When Pb2TiZrO6 [No. 123] is calculated with r2SCAN, the average volume per atom is 13.3 Å^3/atom.

When θ-Al2O3 [C2/m] is calculated with PBEsol (remark: without LO-TO splitting), the highest Γ-point phonon frequency is 819 1/cm. When Al2O3 (corundum, R-3c) is measured, the highest zone-centre phonon is 751 cm⁻¹ (ceramic, Raman backscattering).

When PbCaTiSnO6 [No. 216] is calculated with PBEsol (remark: doubtful), the directionally averaged hole effective mass (harmonic mean) is 1.310 m₀.

When EuMg2Bi2 [No. 164] is calculated with PBEsol, the average volume per atom is 30.1 Å^3/atom. Experimentally, it has a volume of 30.90 Å³/atom (173 K, diffraction).

We ran SevenNet-0 (machine-learned potential) on Ti4CN3 [No. 166] and found that its heat of formation is -1.59 eV atom⁻¹.

When orthorhombic La-123 (at 10 GPa) is calculated with PBEsol, the density of states within about 0.4 eV of the Fermi energy is 0.319 states/eV per atom.

When Ga6PN5 [No. 157] is calculated with PBEsol, the mass per unit volume is 5.711 g/cm3, the mean nearest-neighbour (NN) spacing is 1.982 Å, the a is 5.701 Å, the cell length c is 5.365 Å and the avg. 1NN shell distance (Ga site) is 1.987 Å.

When NaSeH [No. 57] is calculated with r2SCAN (remark: doubtful: it includes the strain energy of another functional's geometry), the heat of formation is -0.69 eV atom⁻¹. Experimentally, NaSeH (II, R-3m) has a formation enthalpy of -27.8 kcal/mol.

We ran PBE on TiReSi [No. 189] (+1% uniaxial strain along [0001]) and found that its a is 6.795 Å, its cell length c is 3.275 Å, its mass per unit volume is 9.973 g/cm3, its mean nearest-neighbour (NN) spacing is 2.519 Å, its minimum first-shell coordination distance d_min of Ti is 2.638 Å and its maximum first-shell Ti–neighbour separation r_max is 2.914 Å. Experiment gives unstrained TiReSi (P-62m) a = 6.787, c = 3.223 Å.

When TiTa3Co8 [No. 115] is calculated with r2SCAN, the density of states within about 0.4 eV of the Fermi energy is 1.076 states/eV per atom, the spin polarization near the Fermi level is 1.89 % and the largest local spin magnetic moment μ_spin is 1.380 μ_B.

We ran r2SCAN on Co2Ni2GeSi3 [Pm] (+1.6% biaxial strain in the (001) plane) and found that its density of states within about 0.2 eV of the Fermi energy is 0.344 states/eV per atom.

When ZrGeO4 [Cmmm] is calculated with GW (G₀W₀@PBE), the calculated E_g is 2.83 eV.

We ran PBEsol on Ba2MnVO6 [No. 25] (-3% biaxial strain in the (001) plane) and found that its maximum first-shell Mn–neighbour separation r_max is 2.062 Å and its strain along the (001) plane normal is 2.764 %.

We ran PBEsol on TaNbVN3 [No. 156] (at 8 GPa) and found that its density of states within about 0.4 eV of the Fermi energy is 0.296 states/eV per atom.

We ran PBE+U on K2CoMnF8 [No. 14] and found that its average volume per atom is 14.6 Å^3/atom.

We ran r²SCAN+rVV10 on InGa3S4 [No. 156] (-1% biaxial strain in the (0001) plane) and found that its average electron effective mass is 0.59 m₀.

When lutetium niobate [No. 115] is calculated with TPSS, the directionally averaged hole effective mass (harmonic mean) is 1.333 m₀.

We ran PBE+D3(BJ) on Pt2SSe3 [No. 156] and found that its average volume per atom is 19.1 Å^3/atom.

We ran PBEsol on InGa3O6 [R3] (+0.75% uniaxial strain along [0001]) and found that its average volume per atom is 10.4 Å^3/atom.

We ran optB88-vdW on Zr3TiO8 [No. 38] (-1.5% uniaxial strain along [100]) and found that its calculated E_g^dir is 2.772 eV.

When GeTiO4 [No. 150] is calculated with r2SCAN, the heat of formation is -2.47 eV atom⁻¹.

We ran PBEsol on BaTi3O6 [P4/mmm] and found that its density of states within about 0.2 eV of the Fermi energy is 0.412 states/eV per atom and its spin polarization near the Fermi level is 62.10 %.

When La2ScAlO6 [No. 127] is calculated with SevenNet-l3i5 (machine-learned potential), the maximum phonon frequency at Γ (simulation cell) is 722.5 1/cm and the energy difference ΔE with respect to the I4/m ordered configuration is 9.037 meV per atom.

We ran WC on a sheet of HfSn2S4Se2 (remark: doubtful) and found that its ionization energy is 6.40 eV.